Computed values

crystal; symmetry; case; theory; remark; result; lab value
TiGeO4; I4_1md, No. 109; -; HSE; -; "computed widest gap near the Fermi level 3.200 eV; computed gap between filled and empty levels 3.200 eV"; -
AuNa3K2O4; C2/m, No. 12; -; HSE; -; "computed widest gap near the Fermi level 3.226 eV; computed gap between filled and empty levels 3.226 eV"; -
Ca3Y3AgS8; R-3m; neutral S vacancy (5-fold site), 30-atom cell; SOGGA11-X; -; "computed widest gap near the Fermi level 2.365 eV; computed gap between filled and empty levels 2.365 eV"; -
Zn2MgO3; Amm2, No. 38; -; rVV10; -; "computed widest gap near the Fermi level 1.002 eV; computed gap between filled and empty levels 1.002 eV"; Zn2MgO3 (alloy, P63mc): band gap = 3.99 eV (film, optical transmission)
GaIn2N3; Cc, No. 9; neutral O interstitial defect, 36 atoms per supercell; vdW-DF2; -; "computed widest gap near the Fermi level 0.334 eV; computed gap between filled and empty levels 0.334 eV"; -
CaCO3; P-1, No. 2; neutral vacancy on the Ca sublattice, 30 atoms per supercell; r²SCAN; -; "computed widest gap near the Fermi level 5.474 eV; computed gap between filled and empty levels 0.000 eV"; -
Ag2BeSiSe4; I-4, No. 82; S-on-Se substitution, site fraction 1/16; HSE; -; "computed widest gap near the Fermi level 2.504 eV; computed gap between filled and empty levels 2.504 eV"; -
GaInSe2; Pmma, No. 51; Hg-on-In substitution, site fraction 1/8; HSE06+D3(BJ); -; "computed widest gap near the Fermi level 0.935 eV; computed gap between filled and empty levels 0.000 eV"; -
Ge3N4; I4_1/amd, No. 141; -; DD-r2SCANH; -; "computed widest gap near the Fermi level 3.699 eV; computed gap between filled and empty levels 3.699 eV"; -
ZnCd3S2Te2; Pm, No. 6; -; HSE; -; "computed widest gap near the Fermi level 1.391 eV; computed gap between filled and empty levels 1.391 eV"; -
CuKCs4O2Se; P4/mmm, No. 123; I-on-Se substitution, site fraction 1/4; DFT-LDA; -; "computed widest gap near the Fermi level 0.446 eV; computed gap between filled and empty levels 0.000 eV"; -
BaO3; Aea2, No. 41; P-on-O substitution (5-fold site), x_P = 4.17%; RS-DDH; -; "computed widest gap near the Fermi level 3.427 eV; computed gap between filled and empty levels 3.427 eV; net spin moment of the cell 1 μB; largest spin moment on one atom 0.116 μB"; -
KNa2YI6; R3; neutral H interstitial, 30-atom cell; revM11; -; "computed widest gap near the Fermi level 6.852 eV; computed gap between filled and empty levels 6.852 eV; net spin moment of the cell 1 μB; largest spin moment on one atom 0.258 μB"; -
Cu2Sr5O8; I4/mmm, No. 139; neutral B interstitial defect, 45 atoms per supercell; r2SCAN+D3(BJ)-ATM; doubtful: the moment doesn't fit the electron count, so bands are partly filled on this k-mesh; "computed widest gap near the Fermi level 0.318 eV; computed gap between filled and empty levels 0.000 eV"; -
InGa3Al2N6; C2; -; HSE; -; "computed widest gap near the Fermi level 3.098 eV; computed gap between filled and empty levels 3.098 eV"; -
GeSi7; R3m, No. 160; -; vdW-DF-cx; -; "computed widest gap near the Fermi level 0.503 eV; computed gap between filled and empty levels 0.503 eV"; -